Computed values

crystal & space group & system & theory & remark & result & experiment \\
\hline
ordered Rb$_{1.5}$K$_{0.5}$HgO$_2$ & No. 38 & - & MACE-MPA-0 (machine-learned potential) & - & volume 25 A^3/atom & - \\
thortveitite (Sc$_2$Si$_2$O$_7$) & - & - & PBE & - & calculated E$_{gap}$ 4.3 eV & - \\
hexagonal RbFeCl3 & P63/mmc & - & PBEsol+U & - & highest spin magnetic moment among all atomic sites 3.752 μ_B & ordered moment = 2 μB (for Fe, 1.6 K, neutron powder diffraction) \\
Pd5AuAl9 & C2/m & close pair & PET-OMAD-S (machine-learned potential) & - & defect pairing energy (negative when pairing is favourable) 0.090 eV & - \\
(010) ScY$_2$NaS$_4$ surface & No. 12 & film thickness 9.7 Å & r2SCAN & doubtful: it includes the strain energy of another functional's geometry & E$_{surf}$ 1.1 J m-2 & - \\
Ga2Al2SbAs3 & C2 & Si substituting for Al (next to 4 As), 1 in 12 & MACE-MPA-0 (machine-learned potential) & - & energy of substitution 1.3 eV & - \\
MoZrN$_2$ & No. 187 & neutral H interstitial (H$_{i}$), 32-atom supercell, referenced to the pure elements & PBE & doubtful: it includes the strain energy of another functional's geometry & formation energy 0.6 eV & - \\
AlGaO$_3$ & No. 146 & O-site Cl (ClO) (site 2 of 2), 1 out of 24 & MACE-MPA-0 (machine-learned potential) & - & energy of substitution 3.4 eV & - \\